Simulation summary

2H-WS2 (P63/mmc) (+2% biaxial strain in the (0001) plane) was studied in r2SCAN+D3(BJ), where its atomic volume equals 19 A^3/atom. When unstrained WS2 (P63/mmc) is measured, the volume is 17.68 Å³/atom (diffraction).
BaNiSn2 (R-3m) was studied in HSE06, where its atomic volume equals 27 A^3/atom.
Within SCAN, ordered K0.5Li0.5CuBr2 (I222) is found to have an atomic volume of 27 A^3/atom.
Within r²SCAN, Ga2ZnSiAs3P (Cm) is found to have an atomic volume of 21 A^3/atom.
antiperovskite InTi3N was studied in PBEsol, where its atomic volume equals 14 A^3/atom.
MoSSe (Cm) was studied in rVV10, where its atomic volume equals 20 A^3/atom.
Within PET-OMat-S (machine-learned potential), Sn3C (Imm2) is found to have an atomic volume of 27 A^3/atom.
Within PET-OMat-S (machine-learned potential), ordered In0.5Ga0.5As0.75P0.25 (R3m) is found to have an atomic volume of 26 A^3/atom.
Within MACE-MPA-0 (machine-learned potential), Sn2Ru2LaCa (P4mm) is found to have an atomic volume of 25 A^3/atom.
Within PBEsol, Be3Cd5Se4Te4 (R3m) is found to have an atomic volume of 27 A^3/atom.
AlVTiN (P-6m2) was studied in LDA, where its atomic volume equals 12 A^3/atom.
CdAgLiSiSe3Te (P1) was studied in PBEsol, where its atomic volume equals 25 A^3/atom.
ordered MoIn0.5Ga0.5O4 (Imm2) was studied in r2SCAN+rVV10, where its atomic volume equals 11 A^3/atom.
Within HSE06, Sc2SbAsO6 (R3m) (-1.6% (10-10) biaxial strain) is found to have an atomic volume of 14 A^3/atom.
Within PBEsol, zinc-blende indium nitride (external pressure of 7.5 GPa) is found to have an atomic volume of 15 A^3/atom. Experiment gives InN (P63mc) at ambient pressure a volume of 15.39 Å³/atom (diffraction).
Zn2AgI5 (P1) (external pressure of 4.5 GPa) was studied in r²SCAN, where its atomic volume equals 31 A^3/atom.
ordered Cd0.8Hg0.2Se (R3m) (external pressure of 4 GPa) was studied in PBEsol0+SOC, where its atomic volume equals 26 A^3/atom.
AgGaSe2 (silver gallium selenide) (P-4m2) was studied in MS0, where its atomic volume equals 25 A^3/atom. Measurements on AgGaSe2 (I-42d) find a volume of 24.26 Å³/atom (diffraction).
Ge6SiO8 (F-43m) was studied in WC, where its atomic volume equals 16 A^3/atom.
Within HSE06, Cu2V (Immm) is found to have an atomic volume of 12 A^3/atom.
Pb3S2Se (C2/c) (-0.8% (001) biaxial strain) was studied in HISS+SOC, where its atomic volume equals 27 A^3/atom.
Ga2MgSc3 (P4/mmm) was studied in PBEsol, where its atomic volume equals 19 A^3/atom.
Within PET-OMat-S (machine-learned potential), Y2WMo (P4mm) is found to have an atomic volume of 23 A^3/atom.
Within PBEsol, karrooite (magnesium dititanate) is found to have an atomic volume of 11 A^3/atom. When MgTi2O5 (Cmcm) is measured, the volume is 11.37 Å³/atom (diffraction).
Within HSE12s, Pt3CoFe2 (P2/m) is found to have an atomic volume of 15 A^3/atom.
Within AM05, Au2B (P63/mmc) is found to have an atomic volume of 14 A^3/atom.
Within PBEsol, zinc-blende mercury telluride (-2.4% (001) biaxial strain) is found to have an atomic volume of 34 A^3/atom. As measured, unstrained HgTe (F-43m) has a volume of 34.01 Å³/atom (diffraction).
Within PBEsol, Pt2PdFe (P4/mmm) (uniaxial [110] strain of +0.75%) is found to have an atomic volume of 14 A^3/atom.
Cu3Rh2Mo3 (P-4m2) was studied in WC, where its atomic volume equals 14 A^3/atom.
Within HSE06, NiAs-type niobium monosulfide is found to have an atomic volume of 15 A^3/atom. In the lab, NbS (P63/mmc) shows a volume of 15.42 Å³/atom (diffraction).
Within r²SCAN, CrB-type tungsten monoboride (uniaxial [010] strain of +2.4%) is found to have an atomic volume of 10 A^3/atom. In the lab, unstrained WB (I41/amd) shows a volume of 10.27 Å³/atom (diffraction).
GaCs2F5 (P4/mmm) was studied in PBEsol+D3(BJ), where its atomic volume equals 20 A^3/atom.